DFT results

1. orthorhombic Ir<sub>2</sub>MoZrSi<sub>2</sub> in Pmc2<sub>1</sub>, under 2 GPa: DFT (r2SCAN) electronic DOS in a window of about ±0.4 eV centered on the Fermi energy 0.427 states/eV per atom
2. KNbO3 in P4mm: MACE-MPA-0 (machine-learned potential) volume per atom 13.7 Å^3/atom [lab value: volume = 12.98 Å³/atom (diffraction)]
3. monoclinic Na<sub>3</sub>F<sub>2</sub>Cl in C2/m: DFT-PBEsol (remark: doubtful) hole effective mass (harmonic mean over directions) 4.659 m_0
4. trigonal NiCo<sub>2</sub>Si<sub>6</sub> in P-3m1, (0001) biaxial strain, ε = -1.2%: DFT (LDA) electronic DOS in a window of about ±0.2 eV centered on the Fermi energy 0.237 states/eV per atom
5. trigonal InCuSe<sub>2</sub> in P3m1, (0001) biaxial strain, ε = +2%: DFT-PBEsol (remark: without LO-TO splitting) highest optical phonon frequency at Γ 220 cm^-1 [lab value: unstrained InCuSe2 (I-42d): highest zone-centre phonon = 212 cm⁻¹ (unpolarised far-infrared reflectivity)]
6. hawleyite (CdS), (111) biaxial strain, ε = +1.5%: TPSS computed bandgap energy 1.13 eV [lab value: unstrained CdS (sphalerite, F-43m): band gap = 2.42 eV (298 K)]
7. orthorhombic Hf<sub>2</sub>SrBa<sub>3</sub>O<sub>8</sub> in Amm2: MACE-MPA-0 (machine-learned potential) (remark: without LO-TO splitting) highest optical phonon frequency at Γ 758 cm^-1
8. monoclinic SnGe<sub>2</sub>Si<sub>2</sub> in Cm, (001) biaxial strain, ε = +0.5%: SevenNet-0 (machine-learned potential) ΔE vs. the undeformed cell 0.302 meV/atom, direction-averaged in-plane stress σ<sub>ip</sub> (positive for tension) 0.406 GPa
9. monoclinic ZrHfN<sub>2</sub> in C2: LAK (remark: doubtful: it includes the strain energy of another functional's geometry) ΔE<sub>f</sub> -1.82 eV per atom
10. orthorhombic GaInNSb in Pmm2: DFT-PBEsol ρ 6.420 g/cm^3, average nearest-neighbor distance 2.209 Å, a-axis length 3.286 Å, lattice parameter b 4.223 Å, c lattice constant 5.971 Å, mean bond length between the N site and its 4 nearest neighbours 2.115 Å
11. Bi<sub>2</sub>Te<sub>2</sub>S, 2D sheet, biaxially strained in plane by +1%: DFT-PBE average nearest-neighbor distance 3.049 Å, out-of-plane distance between the outermost atoms 7.016 Å, smallest first-neighbour distance of sulfur 3.041 Å, maximum distance from S to its first-shell neighbors 3.041 Å
12. AuZn in R-3m: vdW-DF-cx electronic DOS in a window of about ±0.2 eV centered on the Fermi energy 0.302 states/eV per atom, average Fermi velocity 11.05 10⁵ m/s